DFT results

formula	symmetry	system	experiment	functional	remark	result
NbNi2Al5	I4/mmm	-	-	PBEsol	-	enthalpy of formation -0.53 eV atom⁻¹
Cs2NaMnClF5	I4mm	-	-	PBEsol	-	magnetic moment per atom 0.40 Bohr magnetons per atom
Sc6Ru4FeCo	P4/mmm	+1% axial strain in the [100] direction	-	optB88-vdW	-	electronic density of states near the Fermi level (within about 0.4 eV) 0.844 states/eV per atom; spin polarization near the Fermi level -22.99 %; largest atomic spin magnetic moment 1.478 Bohr magnetons
Mg2Ge3ZnS6	P2/m	under 3 GPa	-	PBEsol	-	electronic density of states near the Fermi level (within about 0.4 eV) 0.061 states/eV per atom
cubic BTO	Pm-3m	-	volume 13.61 Å³/atom (diffraction)	WC	-	cell volume per atom 12.6 Å³/atom
Zr2HfPdSi4	Pm	+2.4% axial strain in the [100] direction	-	MACE-MPA-0 (machine-learned potential)	-	E_strained − E_unstrained 3.908 meV per atom; uniaxial stress (tension positive) 2.934 GPa
Mn3Si	Pm-3n	-	Mn3Si (Fm-3m): formation enthalpy -137 kJ/mol, or -0.356 eV/atom (298 K)	PBEsol	-	enthalpy of formation -0.31 eV atom⁻¹
Np2Rh2Zn	P4/mbm	-	-	PET-OMat-S (machine-learned potential)	-	min. optical phonon freq. at Γ (imag. as negative) 50.90 cm⁻¹
Mn2IrNi3Ga2	P-4m2	-	-	LDA	-	electronic density of states near the Fermi level (within about 0.2 eV) 0.651 states/eV per atom; spin polarization near the Fermi level 30.94 %; G_Hill 78.22 GPa; Hill-averaged Young's modulus 209.3 GPa; elastic stiffness coefficient c11 288.1 GPa; elastic stiffness coefficient c12 144.6 GPa
β1-potassium hexafluorouranate(IV)	-	-	-	LDA+U	doubtful	min. optical phonon freq. at Γ (imag. as negative) 76.48 cm⁻¹
Y6Al3O2	I4/mmm	at the lattice parameters of Y6In3O2	-	r²SCAN	-	bulk modulus B0 56 GPa
Na2AlH5	P4/mmm	-	-	r²SCAN	-	direction-averaged hole mass mh (harmonic mean) 0.927 m_0; median optical transition energy E_med 7.655 eV
cubic perovskite BaNbO3	-	ε_biax = +0.5% in the (111) plane	unstrained BaNbO3 (perovskite, Pm-3m): a = 4.093 Å (second of two samples, powder diffraction)	r²SCAN	-	unit-cell edge length a 4.107 Å; crystal density 6.668 g/cm^3; average nearest-neighbour interatomic distance 2.222 Å; minimum first-shell distance around Nb 2.054 Å; distance from Nb to its farthest first-shell neighbor 2.054 Å; ε⊥ (normal to the (111) plane) -0.432 %
manganese aluminum boride MAB phase	-	-2% axial strain in the [001] direction	Mn2AlB2 (orthorhombic Fe2AlB2-type MAB phase, Cmmm): a = 2.918, b = 11.038, c = 2.893 Å (single crystal, on the paper's own axes)	PBEsol	-	unit-cell edge length a 2.877 Å; lattice parameter b 11.04 Å; c 2.742 Å; crystal density 6.041 g/cm^3; average nearest-neighbour interatomic distance 1.990 Å; minimum first-shell distance around Mn 2.100 Å
VPd6Au2	C2/m	sheared by +3% between the [001] and [010] axes	-	PET-OMat-S (machine-learned potential)	-	E_strained − E_unstrained 3.529 meV per atom; shear stress σs 2.424 GPa
MnNi3Co3Pt	P4mm	-	-	PET-OMat-S (machine-learned potential)	-	min. optical phonon freq. at Γ (imag. as negative) 111.8 cm⁻¹